Simulation summary

When beta-indium monoselenide is calculated with DFT (LDA) (remark: without LO-TO splitting), the highest-frequency Γ mode without LO–TO splitting is 236 cm^-1. In the lab, it shows a highest zone-centre phonon of 226.7 cm⁻¹ (single crystal, Raman).